Computed values

Task: estimate the GGA-PBEsol result for Fe$_{4}$Co$_{2}$PdNi (space group #99) (+1% [110] uniaxial strain).
Answer: lattice constant a 2.686 Å, lattice constant c 12.81 Å, density 9.096 g/cm³, mean distance to the nearest neighbour 2.448 Å, shortest distance from Co to its first shell of neighbours 2.381 Å and longest distance from Co to its first shell of neighbours 2.909 Å

Q: What does r²SCAN give for dizirconium silicide (space group #140) (+1.5% [001] uniaxial strain)?
A: The lattice constant a is 6.608 Å, the lattice constant c is 5.371 Å, the density is 5.962 g/cm³, the mean distance to the nearest neighbour is 2.782 Å, the shortest distance from Si to its first shell of neighbours is 2.686 Å and the longest distance from Si to its first shell of neighbours is 2.830 Å.
When unstrained Zr2Si (I4/mcm) is measured, a = 6.581, c = 5.372 Å (diffraction) and the density is 5.8 g/cm³.